NdAgP4O12 (P21/c): calculated and measured properties

Volume. Measurements give 13.23 Å³/atom (diffraction). Calculations give 13.26 Å³/atom with DFT-r2SCAN.